DFT results

formula; space group; system; method; remark; result; expt.
CoPtFe3Mn; Pmm2, orthorhombic; -; PBEsol; doubtful; bulk elastic modulus 197 GPa; -
CH7N7O4; Pc, monoclinic; -; PET-OMAD-S+D3(BJ) (machine-learned potential); -; average volume per atom 8.9 Å³ per atom; volume = 9.59 Å³/atom (293 K, diffraction)
U4Te3O4; I4/mmm; +3% uniaxial strain along [001]; HSE06; -; net spin moment 0.91 μB/atom; -
Sn4Se3Te; Cmmm, orthorhombic; -; mBEEF; -; ΔEf -0.28 eV atom⁻¹; -
Sn2Pt4MgSr; R-3m, rhombohedral; -; r2SCAN; -; calculated electronic band gap 0.00 eV; -
β-SbO2; C2/c, monoclinic; -; evGW0@r2SCAN; -; calculated direct gap Eg,dir 4.371 eV; SbO2 (Pna21): band gap = 3.26 eV (powder, UV-vis absorption at room temperature)
SnGeSe3; P-31m, trigonal; -; TASK; -; DOS near EF (about ±0.2 eV) 0.381 states/eV per atom; -
TiMg6O8; Fm-3m, cubic; -; HSE06; -; calculated direct gap Eg,dir 5.567 eV; -
C2H3P; Cmc2_1, orthorhombic; -; rVV10; without LO-TO splitting; highest Γ-point phonon frequency 2956 cm^-1; -
Cs2InCrBr6; Fm-3m; -; r2SCAN; not the ground state; ΔEf -1.56 eV atom⁻¹; -
WK4O5; I4, tetragonal; (110)-plane biaxial strain: -1%; r2SCAN; -; conduction-band effective mass 0.82 m_0; -
Sn2Li4S5O; Cm, monoclinic; -; PBEsol; -; "polycrystalline transverse sound velocity 2.131 km s⁻¹; Debye temperature from elastic wave velocities 264.4 K"; -
In2Co2Pd3; C2/m, monoclinic; -; MVS; -; net spin moment 0.55 μB/atom; -
Mo3Al2Nb3; Immm, orthorhombic; -; PBEsol; -; "DOS near EF (about ±0.2 eV) 0.553 states/eV per atom; isotropic shear modulus μ (Hill approximation) 58.68 GPa; VRH-averaged elastic modulus E 160.1 GPa; Poisson's ratio (Voigt–Reuss–Hill average) 0.364; longitudinal acoustic velocity (polycrystalline average) 5.848 km s⁻¹; polycrystalline transverse sound velocity 2.704 km s⁻¹"; -
MgBeZn2Se4; I-42m; -; PBEsol; -; calculated direct gap Eg,dir 2.040 eV; -
BaPbHfNbO6; P42/mmc; -; r2SCAN; -; average volume per atom 13.9 Å³ per atom; -
CdSc2SnO6; R3; +1% uniaxial strain along [0001], other dimensions held; r2SCAN; -; "onset of the high-absorption region (α ≥ 10/μm) 4.438 eV; optical reflectivity at a wavelength of 589 nm 12.84 %; n at 589 nm 2.117; extinction coefficient at 589 nm 0.000; n at 193 nm 2.443; extinction coefficient at 193 nm 1.342"; -
WMoRuNi; Pmm2; -1.6% uniaxial strain along [010]; r2SCAN; -; calculated electronic band gap 0.00 eV; -
Sn2Si2CGe3; Cmm2, orthorhombic; -; HSE06; -; DOS near EF (about ±0.2 eV) 0.056 states/eV per atom; -
CuAg4Ba2Ge3; P-4m2, tetragonal; (001)-plane biaxial strain: +1.5%; PBEsol; -; "E(ε) − E(0) 2.711 meV atom⁻¹; mean biaxial stress (tension positive) 1.325 GPa"; -
ReVMo2Te8; Imm2, orthorhombic; (010)-plane biaxial strain: -1%; r2SCAN+rVV10; -; average volume per atom 25.2 Å³ per atom; -
NiEuGe3; I4mm, tetragonal; -; rSCAN; -; average volume per atom 18.3 Å³ per atom; -
Mo3S4Se2; Cm, monoclinic; 4 GPa; r2SCAN+D3(BJ); doubtful; conduction-band effective mass 0.58 m_0; -
CdGeAl2O5; P3m1; -; LDA; -; calculated direct gap Eg,dir 1.903 eV; -